Calculated properties

Q: What does DFT-PBEsol give for beta-lead dioxide in P4_2/mnm (+1% biaxial strain in the (001) plane)?
A: The cell volume per atom is 14.4 Å^3/atom.
In the lab, unstrained PbO2 (P42/mnm) shows a volume of 13.87 Å³/atom (diffraction).